{"formula": "Al2ZrSr2BaO9", "sg": "P-3m1, #164", "xc": "MACE-MPA-0 (machine-learned potential)", "E_f [eV/atom]": -2.93}
{"formula": "Zn2FePd3", "sg": "P4/mmm, #123", "xc": "r²SCAN", "E_f [eV/atom]": -0.42}
{"formula": "La2SbTe", "sg": "P4/mmm, #123", "xc": "GGA-PBEsol", "single-crystal elastic constant C13 [GPa]": 13.04, "single-crystal elastic constant C33 [GPa]": 159.0, "single-crystal elastic constant C44 [GPa]": 16.33, "isotropically averaged Drude plasma energy [eV]": 3.740, "free-carrier plasma energy in the ab plane [eV]": 3.712, "intraband plasma frequency ωp (E ∥ c) [eV]": 3.796}
{"formula": "La3Ge", "sg": "Pm-3m", "case": "on the lattice of La3Sn", "xc": "GGA-PBEsol", "remark": "doubtful", "electron-phonon resistivity at 300 K [μΩ·cm]": 111.4}
{"formula": "ZnMgTe2", "sg": "P-4m2, #115", "case": "(100) in-plane biaxial strain of +1%", "xc": "HSE", "theoretical energy gap [eV]": 2.38}
{"formula": "InNiY2", "sg": "P4/mmm, #123", "xc": "LDA", "atomic volume [Å³ per atom]": 21.3}
{"formula": "LiZnN", "sg": "F-43m", "xc": "r²SCAN", "atomic volume [Å³ per atom]": 9.6, "experimental value": "volume 9.67 Å³/atom (diffraction)"}
{"formula": "GaLi2BS4", "sg": "I-4, #82", "xc": "MACE-MPA-0 (machine-learned potential)", "atomic volume [Å³ per atom]": 17.6}
{"formula": "ZnBeSe2", "sg": "Pmn21, #31", "xc": "r2SCAN+D3(BJ)-ATM", "static εr": 8.5}
{"formula": "K2CaIBr3", "sg": "Cm", "xc": "HSE", "theoretical energy gap [eV]": 4.60}
{"formula": "zinc metavanadate", "sg": "C2, #5", "case": "(100) in-plane biaxial strain of +0.75%", "xc": "GGA-PBEsol", "remark": "doubtful", "a [Å]": 9.915, "strain component in the direction normal to (100) [%]": 0.414}
{"formula": "Sn2In2Mg4CaSr", "sg": "Amm2, #38", "xc": "PET-MAD-S 1.6 (machine-learned potential)", "E_f [eV/atom]": -0.44}
{"formula": "La3GeTe2", "sg": "P-3m1", "xc": "PET-OMAD-S (machine-learned potential)", "E_f [eV/atom]": -1.25}
{"formula": "In5P2Sb3", "sg": "Imm2", "xc": "HISS+SOC", "theoretical smallest direct gap [eV]": 0.465}
{"formula": "Ga2Tl2S2TeSe", "sg": "Pm, #6", "xc": "r²SCAN", "remark": "doubtful: it relaxed to a cell whose proportions differ from the given one's by over 8%", "electron effective mass [m_e]": 0.36}
{"formula": "VBi2CuO6", "sg": "C2/m, #12", "case": "same cell size and shape as CuBi2MnO6", "xc": "r²SCAN", "remark": "doubtful: a control may not isolate what it is meant to, or may not be quite as described", "net magnetization [Bohr magnetons per atom]": 0.20}